DFT results

O12 Pu6 U1 (space group R-3)
functional: r²SCAN+U
formation energy: -3.60 eV per atom

Au1 Ca1 Sb1 (space group P6_3mc)
functional: DFT-r2SCAN
formation energy: -0.92 eV per atom

Mn1 Se2 Zn1 (space group R3m)
functional: DFT-r2SCAN
formation energy: -0.88 eV per atom

F4 Pu2 Se1 (space group R-3m)
functional: DFT-r2SCAN
formation energy: -3.66 eV per atom

Mn5Ru6Si (space group Immm)
functional: DFT-r2SCAN
formation energy: -0.27 eV per atom

Ge2 Pd1 Sr8 (space group C2/m)
functional: DFT-r2SCAN
formation energy: -0.38 eV per atom

Cl8 Na6 Pd1 (space group Fm-3m)
functional: DFT-r2SCAN
formation energy: -1.80 eV per atom

Mg1 Pt2 Sr1 Zn1 (space group I-4m2)
functional: DFT-r2SCAN
formation energy: -0.81 eV per atom

Cs1 Ga3 (space group I-4m2)
functional: DFT-r2SCAN
formation energy: -0.23 eV per atom

Rb2MoF7 (space group Pmn21)
functional: r²SCAN+U
formation energy: -2.93 eV per atom

Ag8 S2 Se1 (space group C2/m)
functional: DFT-r2SCAN
formation energy: -0.02 eV per atom

Cs2ThPu3O12 (space group C2/m)
functional: DFT-r2SCAN
formation energy: -2.85 eV per atom

MgMnPt2 (space group P4/mmm)
functional: DFT-r2SCAN
formation energy: -0.82 eV per atom

BiCr4Se8 (space group R-3m)
functional: DFT-r2SCAN
formation energy: -0.66 eV per atom

Al3BC3 (space group P63/mmc)
functional: DFT-r2SCAN
formation energy: -0.21 eV per atom

Na2 P1 S2 Se1 (space group C2/m)
functional: DFT-r2SCAN
formation energy: -0.96 eV per atom

GdLuAs2 (space group R-3m)
functional: DFT-r2SCAN
formation energy: -1.72 eV per atom

Zn4Ga2Al3 (space group P3m1)
functional: DFT-r2SCAN
formation energy: 0.10 eV per atom

Ca2 Ga4 Pd3 Rh1 (space group P-4m2)
functional: DFT-r2SCAN
formation energy: -0.77 eV per atom

CsLiInBr3 (space group P21/m)
functional: r²SCAN+rVV10
formation energy: -1.46 eV per atom

C1 S3 Y8 (space group R-3m)
functional: r²SCAN+rVV10
formation energy: -1.27 eV per atom

Bi25 Fe1 O39 (space group P1)
functional: r²SCAN+U
formation energy: -1.38 eV per atom
expt.: Bi25 Fe1 O39 (I23): formation enthalpy -7701 kJ/mol (298.15 K, solution calorimetry)

Zn1 Zr2 (space group Cmcm)
functional: DFT-r2SCAN
formation energy: -0.16 eV per atom

Ca3 S8 Sc3 Zn1 (space group R-3m)
functional: DFT-r2SCAN
formation energy: -2.06 eV per atom